PBEsol gives Au$_{5}$In (#10) a B$_{0}$ of 152 GPa.

rVV10 predicts that Cu$_{2}$In$_{3}$Ti$_{3}$ (#189) (+1.6% biaxial strain in the (0001) plane) has a N(E) within ~0.2 eV of E$_{F}$ of 0.879 states/eV per atom, a maximum site-projected spin moment of 0.000 Bohr magnetons, an E(ε) − E(0) of 4.203 meV per atom and a half-trace of the in-plane stress tensor (compression negative) of 2.354 GPa.

PET-OMAD-S (machine-learned potential) predicts that La$_{5}$Pb$_{3}$Zn (#193) (-1.6% biaxial strain in the (0001) plane) has a V/N of 30.1 Å³/atom.

PBEsol gives Ti4RhCo3 (P4/mmm) (on the lattice of Sc4RhCo3) a net spin moment of 0.40 Bohr magnetons per atom.

r2SCAN gives IrMo (#51) a V/N of 14.8 Å³/atom.

MACE-MPA-0 (machine-learned potential) gives Ni$_{4}$Pd$_{2}$ReZn (#115) a frequency of the lowest Γ-point optical mode (negative values denote imaginary frequencies) of 106.1 cm-1.

LDA gives CdNiPt$_{4}$ (#123) a V/N of 14.4 Å³/atom.

LDA gives lithium hexafluoromolybdate(IV) (#149) (-1.5% biaxial strain in the (0001) plane) a N(E) within ~0.2 eV of E$_{F}$ of 0.856 states/eV per atom, a spin polarization near the Fermi level of 100 % and a maximum site-projected spin moment of 1.611 Bohr magnetons.

vdW-DF-cx predicts that ordered MgTe$_{0.2}$Se$_{0.8}$ (#71) (remark: without LO-TO splitting) has a highest phonon wavenumber at q = 0 (without LO–TO splitting) of 293 cm-1.

r2SCAN+rVV10 predicts that S$_{5}$TeTiW$_{2}$ (#8) (remark: doubtful: it includes the strain energy of another functional's geometry) has a ΔH$_{f}$ of -0.93 eV/atom.

r2SCAN predicts that Ca$_{3}$GeO$_{5}$ (#215) (-1% biaxial strain in the (001) plane) has a computed bandgap energy of 3.07 eV.

PET-OMAD-S (machine-learned potential) predicts that AlNb$_{8}$ (#139) has a polycrystalline shear modulus in the Voigt-Reuss-Hill approximation of 21.93 GPa, a VRH-averaged elastic modulus E of 62.66 GPa, a stiffness matrix element C11 of 164.6 GPa, a stiffness matrix element C12 of 149.4 GPa, a stiffness matrix element C13 of 122.3 GPa and a stiffness matrix element C33 of 198.9 GPa.

LDA predicts that Co$_{5}$Ti (#216) (+2.25% biaxial strain in the (001) plane) has a net spin moment of 0.98 Bohr magnetons per atom.

r2SCAN gives InKS$_{2}$ (#33) (+1% biaxial strain in the (100) plane) a computed bandgap energy of 2.52 eV.

HSE06 gives NaS$_{2}$Sc (#194) a computed E$_{g}$^dir of 3.448 eV.

MACE-MPA-0+D3(BJ) (machine-learned potential) gives F$_{5}$GeK$_{2}$NaO (#107) (+1.5% biaxial strain in the (110) plane) an E(ε) − E(0) of 1.690 meV per atom and a half-trace of the in-plane stress tensor (compression negative) of 1.203 GPa.

HSE06 predicts that Mg$_{5}$S$_{5}$SeSn (#6) has a computed bandgap energy of 1.64 eV.

r2SCAN gives Ti2Rh (I4/mmm) (at 5 GPa) a ΔV/V$_{0}$ of -2.714 %.

r2SCAN gives Ca$_{2}$O$_{6}$ScV (#123) a V/N of 11.9 Å³/atom.

r2SCAN+rVV10 gives CoAu2CuSn4 (P3m1) a computed bandgap energy of 0.00 eV.

HSE06+BSE predicts that 2H-tin disulfide (#164) (+2.4% shear strain between [1-100] and [11-20]) has an exciton binding energy (lowest direct state) of 0.415 eV.

r2SCAN gives ordered Ca$_{0.5}$Sr$_{0.5}$S$_{0.5}$Te$_{0.5}$ (#160) a B$_{0}$ of 45 GPa.

HSE06 predicts that CuMn$_{4}$Te$_{8}$ (#216) has a N(E) within ~0.4 eV of E$_{F}$ of 0.360 states/eV per atom, a spin polarization near the Fermi level of 70.54 % and a maximum site-projected spin moment of 4.228 Bohr magnetons.

r2SCAN gives Ge$_{2}$MoSi$_{4}$Ta$_{2}$ (#5) (at 6 GPa) a reflectance (589 nm) of 51.42 %, an optical constant n at 589 nm of 5.040, a k (589 nm) of 2.240, an optical constant n at 193 nm of 2.323 and a k (193 nm) of 3.421.

MS-PBEl gives ordered Hf$_{0.2}$Ti$_{0.8}$S$_{2}$ (#164) (-3% biaxial strain in the (0001) plane) a N(E) within ~0.4 eV of E$_{F}$ of 0.145 states/eV per atom.

MACE-MPA-0 (machine-learned potential) gives Ba₂O₆PrRu (No. 123) (+1.5% uniaxial strain along [100]) a V/N of 16.5 Å³/atom.

r2SCAN predicts that Lu6PdIn2 (P-62m) has a computed bandgap energy of 0.00 eV.

PET-MAD-S 1.6 (machine-learned potential) predicts that Ca$_{3}$Y (#65) (at 6 GPa) has a V/N of 31.9 Å³/atom.

rVV10 predicts that palladium(II) selenide (#225) has a N(E) within ~0.2 eV of E$_{F}$ of 0.620 states/eV per atom, a mean Fermi velocity ⟨v$_{F}$⟩ of 8.916 10⁵ m/s and a total energy with respect to the R$\bar{3}$m structure of 1.45 meV per atom.

HSEsol gives Zr2RuGe2 (P4/mbm) (-1% uniaxial strain along [110]) a computed bandgap energy of 0.00 eV.

r2SCAN gives GeN$_{2}$Ti$_{4}$ (#63) a V/N of 12.4 Å³/atom.

PBEsol predicts that monoclinic nickel tungstate (+1.5% uniaxial strain along [010]) has a maximum site-projected spin moment of 1.510 Bohr magnetons, an E(ε) − E(0) of 1.248 meV per atom and an axial stress under uniaxial loading (tensile positive) of 2.717 GPa. In the lab, unstrained NiWO4 (P2/c) shows an ordered moment of 2.25 μB (single crystal, for Ni, single-crystal neutron diffraction).